DFT results

compound & space group & case & theory & remark & result & measured \\
\hline
GeSi$_{3}$O$_{8}$ & C2/m, monoclinic & neutral Si vacancy (VSi) (site 1 of 2), 36-atom host supercell & DFT-PBEsol & doubtful: the moment doesn't fit the electron count, so bands are partly filled on this k-mesh & total magnetization of the cell 3.15 Bohr magnetons; maximum atom-resolved spin moment 0.315 Bohr magnetons & - \\
BiSeI (bismuth selenoiodide) & Pnma, orthorhombic & (010) face, 6.3 Å thick & DFT-PBEsol & - & calculated lowest direct bandgap 1.364 eV & BiSeI (Pnma): smallest direct gap 1.39 eV (film, room-temperature photoluminescence peak) \\
Ga$_{2}$AlSb$_{3}$ & P1, triclinic & substitutional Ge impurity at the Ga site (GeGa) (site 2 of 4), 1 out of 8 & SevenNet-l3i5 (machine-learned potential) & - & energy of substitution 0.71 eV & - \\
Hf2ZrTiS8 & P2/m & sheet, 3 layers & DFT-HSE06 & - & EA 5.26 eV & - \\
B27-titanium monoboride & - & (001) face, 4.5 Å thick & DFT-r2SCAN & - & electronic DOS in a window of about ±0.2 eV centered on the Fermi energy 0.873 states/eV per atom & - \\
body-centered cubic tantalum & - & - & DFT-PBEsol & - & average volume per atom 17.7 Å³/atom & volume 18.01 Å³/atom (diffraction) \\
tetragonal scheelite bismuth vanadate & - & substitutional Cl impurity at the O site ($\mathrm{Cl_{O}}$), 12.5% Cl-doped & DFT (LDA) & - & total magnetization of the cell 1 Bohr magnetons; maximum atom-resolved spin moment 1.002 Bohr magnetons & - \\
nickeline (NiAs) & P63/mmc & (10-10) surface, 9.5 Å film & r2SCAN+rVV10 & doubtful: it includes the strain energy of another functional's geometry & surface formation energy 1.15 J/m² & - \\
SiSn & Cm & - & PET-OMat-S (machine-learned potential) & - & average volume per atom 27.7 Å³/atom & - \\
CdBe$_{4}$S$_{3}$Se$_{2}$ & Cm, monoclinic & neutral Be vacancy (VBe) (site 2 of 4), 30-atom host supercell & SCAN & doubtful: the moment doesn't fit the electron count, so bands are partly filled on this k-mesh & total magnetization of the cell 1.755 Bohr magnetons; maximum atom-resolved spin moment 0.309 Bohr magnetons & - \\
TaW2MoSe8 & Pmm2 & neutral Se-on-W antisite (site 1 of 2), 24-atom cell & PBE+D3(BJ) & - & average nearest-neighbor outward relaxation at the defect site 0.119 Å; max. displacement of host atoms 0.151 Å & - \\
TaSiC2 & P3m1 & B substituting for Si, 25% B & DFT-PBEsol & - & unit-cell edge length a 3.180 Å; unit-cell edge length c 5.339 Å; average distance from the impurity site to the 4 nearest atoms 1.771 Å; atomic volume change ΔΩ/Ω$_{0}$ -4.094 % & - \\
ScAl$_{3}$N$_{4}$ & Pm-3m, cubic & neutral H interstitial ($\mathrm{H_{i}}$), 32-atom host supercell & DFT-r2SCAN & - & calculated widest gap in the density of states around E$_{F}$ 2.616 eV; calculated HOMO-LUMO energy gap ΔE$_{HL}$ 0.000 eV & - \\
Bi$_{2}$Sb$_{4}$Se$_{6}$Te$_{3}$ & C2/m, monoclinic & freestanding sheet, 1-layer slab & PBE+D3 & doubtful: it includes the strain energy of another functional's geometry & heat of formation -0.14 eV/atom & - \\
Ni$_{2}$GeSi & Pmn2$_{1}$, orthorhombic & (100) face, 8.5 Å thick & AM05 & - & electronic DOS in a window of about ±0.2 eV centered on the Fermi energy 0.482 states/eV per atom & - \\
FeCo$_{3}$S$_{8}$ & R-3, rhombohedral & substitutional Se impurity at the S site (SeS) (next to 3 Co and 1 S), 1 out of 16 & DFT-PBEsol & - & unit-cell edge length a 7.640 Å; unit-cell edge length c 9.345 Å; average distance from the impurity site to the 4 nearest atoms 2.308 Å; atomic volume change ΔΩ/Ω$_{0}$ 1.112 % & - \\
YInN$_{2}$ & P4/mmm, tetragonal & (110) face, 4.8 Å thick & vdW-DF-cx & doubtful: it includes the strain energy of another functional's geometry & surface formation energy 1.15 J/m² & - \\
LiMnNbO$_{4}$ & P4$_{3}$22, tetragonal & neutral Mn vacancy (VMn), 28-atom host supercell & DFT-PBE & - & average nearest-neighbor outward relaxation at the defect site 0.149 Å; max. displacement of host atoms 0.566 Å & - \\
RuSeTe & Pmn2$_{1}$, orthorhombic & (100) face, 9.8 Å thick & PET-OMAD-S (machine-learned potential) & - & surface formation energy 1.17 J/m² & - \\
NaInSi$_{2}$O$_{6}$ clinopyroxene & - & - & DFT-PBE & - & mean separation ⟨d⟩ between indium and its 6 closest neighbors 2.182 Å & - \\
MgSe & - & (11-20) film, about 8 Å thick, with S for the outermost Se & r2SCAN+rVV10 & - & EA 2.93 eV & - \\
InGa$_{2}$AsSb$_{2}$ & P3m1, trigonal & - & DFT-PBE & - & electronic DOS in a window of about ±0.2 eV centered on the Fermi energy 0.080 states/eV per atom & - \\
hcp cobalt & P6$_{3}$/mmc, hexagonal & (0001) face, 7.9 Å thick & DFT-PBEsol & - & magnetic moment 1.66 Bohr magnetons per atom & - \\
CuBiOTe & P4/nmm, tetragonal & (100) face, 6.1 Å thick & DFT-PBE & - & mean nearest-neighbour (NN) spacing 2.386 Å; z$_{max}$ − z$_{min}$ of the slab's atomic positions 4.550 Å; minimum nearest-neighbour distance 2.172 Å & - \\